DFT results

Measurements on LaCl3 (P63/m) find a formation enthalpy of -1071.1 kJ/mol (298.15 K). MACE-MPA-0 (machine-learned potential) gives hexagonal LaCl3 (P63/m) an enthalpy of formation of -2.57 eV atom⁻¹.
PBE predicts that MnPtTeSe (Pma2) (2 + 2 superlattice) has a magnetic moment of 0.86 μ_B/atom.
Experiment gives Nb3Pt (Pm-3n) a volume of 16.96 Å³/atom (diffraction). r2SCAN predicts that A15 Nb3Pt has an atomic volume of 17.3 Å3/atom.
MEAM (force field) gives Ni4Co (I4/m, #87) a B0 of 194 GPa.
HSE06 predicts that a sheet of Sb2SeTe2 (two layers, turned 180°, Se over Sb) has a calculated Eg^dir of 0.661 eV.
HSE06@PBE gives Al2Ga2P2AsSb (P-4, #81) (2/2 superlattice) a calculated Eg of 1.65 eV.
In the lab, CrN (Fm-3m) shows a formation enthalpy of -117.15 kJ/mol (single crystal, 298.15 K, equilibrium nitrogen pressures). PBE gives B1 CrN (remark: not the ground state; doubtful: it includes the strain energy of another functional's geometry) an enthalpy of formation of -0.31 eV atom⁻¹.
r2SCAN gives CsSnP (P63mc, #186) a calculated density of 4.616 g/cm³, an average nearest-neighbor distance ⟨dNN⟩ of 2.935 Å, a unit-cell edge length a of 4.096 Å, a length of lattice vector c of 13.99 Å and an average nearest-neighbor distance around Cs (CN = 3) of 3.473 Å.
PBE gives PtRuNi2Si2Ge2 (P1) (2 + 2 superlattice) an atomic volume of 14.2 Å3/atom.
rev-vdW-DF2 predicts that Sn2Ge2S3Se4Te (P3m1) (4 + 4 superlattice) has an average DOS within approximately ±0.4 eV of the Fermi level of 0.334 states/eV per atom.
PBE gives CeYCu4Si2Ge2 (P4mm, #99) (1/1 superlattice) an average DOS within approximately ±0.4 eV of the Fermi level of 0.774 states/eV per atom, a spin polarisation in the vicinity of the Fermi level of 33.24 % and a largest single-site spin moment (m_max) of 0.395 μB.
LDA gives a 2D slab of WSe2 (bilayer, parallel stacking, Se over W) a calculated Eg of 1.30 eV.
r2SCAN predicts that ordered AlSb0.25As0.75 (P3m1, #156) has a calculated density of 3.858 g/cm³, an average nearest-neighbor distance ⟨dNN⟩ of 2.486 Å, a unit-cell edge length a of 4.091 Å, a length of lattice vector c of 13.49 Å and an average nearest-neighbor distance around Al (CN = 4) of 2.515 Å.
PBE predicts that A15 Mo3Pt (Pm-3n) has an average DOS within approximately ±0.4 eV of the Fermi level of 1.026 states/eV per atom.
HSE06 gives HgZnTeSe (R3m, #160) a calculated Eg of 0.30 eV.
PET-OMAD-S (machine-learned potential) gives TiZrSi (Cmcm, #63) a B0 of 120 GPa.
PBEsol gives Nb2TiMoN4 (P-3m1) (2 + 2 superlattice) an atomic volume of 10.2 Å3/atom.
r2SCAN+rVV10 predicts that VMoSSeTe2 (P3m1) (1 + 1 superlattice) (remark: doubtful: it includes the strain energy of another functional's geometry) has an enthalpy of formation of -0.60 eV atom⁻¹.
r2SCAN gives AgSn (R-3m, #166) an average DOS within approximately ±0.4 eV of the Fermi level of 0.316 states/eV per atom.
r2SCAN+D3(BJ) predicts that a 2D slab of InGaSeTe (double layer, interlayer rotation 180°, Te at the Se top site) (remark: doubtful) has an electron affinity (EA) of 4.43 eV.
LDA (VWN) gives a 2D slab of VSSe (bilayer, parallel stacking, Se over S) an average DOS within approximately ±0.2 eV of the Fermi level of 0.844 states/eV per atom and a largest single-site spin moment (m_max) of 0.000 μB.
PET-OMAD-S (machine-learned potential) gives IrPd (Pmmm) (3 + 3 superlattice) an atomic volume of 14.2 Å3/atom.
LDA gives PtIrCo (P3m1, #156) (remark: not the ground state) an atomic volume of 13.1 Å3/atom.
PBE+U predicts that SrMnO3 (P63/mmc, #194) has a magnetic moment of 0.60 μ_B/atom.